compound	symmetry	case	functional	remark	result	measured
Cs12Br13	C2/m	-	HSE06	-	calculated band gap E_g 3.12 eV	-
AlInO3	C2/c	-	r2SCAN	-	shear modulus G 74 GPa; elastic modulus 193 GPa	-
Co2ZrSi2(001) surface	I4/mmm	-	RPBE	-	RPBE-calculated hydrogen adsorption energy ΔE_H* -0.35 eV	-
Be2Zn4As3N9	Cmc2_1	-	HSE06	-	calculated band gap E_g 3.78 eV	-
CuPt6IrSi4(111) surface	P-43m	-	r2SCAN	on the IrPt3 side of (111), next to Ir	r2SCAN activation energy for CH4 dissociation from the gas phase 0.25 eV; r²SCAN barrier height ΔE‡ for dissociating adsorbed CH4 0.41 eV; r2SCAN transition-state energy for CH4 dissociation 0.25 eV; final-state energy for CH4 dissociation onto adjacent sites (r2SCAN) -0.15 eV	-
AgLaSe	Pnma	-	r2SCAN	-	bulk modulus K 47 GPa	-
V3(PO4)2	Cmc21	-	r2SCAN+U	-	average volume per atom 11.7 Å^3/atom	-
Co7PbF16	C2	-	r2SCAN+U	-	theoretical density 5.18 g/cc; E_hull (compound itself excluded from the hull) 50 meV/atom	-
Nb2Sn2O7	C2/m	-	r2SCAN	-	theoretical density 5.66 g/cc; E_hull (compound itself excluded from the hull) 100 meV/atom; energy of cohesion 5.84 eV atom⁻¹	-
IrMgO4	P2_1/c	-	r2SCAN	-	shear modulus G 79 GPa; elastic modulus 204 GPa	-
V4Ti2N5	Cmmm	-	r2SCAN	-	highest magnetic moment on any atom 1.19 μB; volume magnetization μ_0M 0.00 T; absolute spin polarisation at the Fermi level 0.00 %	-
BaVO3Cl	Pnma	-	G0W0 with spin-orbit coupling	-	calculated band gap E_g 4.67 eV	-
orthorhombic MgSiN2	Pna2_1	-	r2SCAN+rVV10	-	shear modulus G 113 GPa; elastic modulus 283 GPa	shear modulus = 113 GPa (powder), Young's modulus = 281 GPa (ceramic)
HfGe8Si3Se24	P1	(11-1) surface	r2SCAN+rVV10	may be polar	specific surface energy 0.56 J/m²	-
KSr3SbO6	R-3c	-	r2SCAN	-	shear modulus G 48 GPa; elastic modulus 123 GPa	-
Au2Ti	I4/mmm	no spin	r2SCAN	-	shear modulus G 38.6 GPa; elastic modulus 108 GPa	-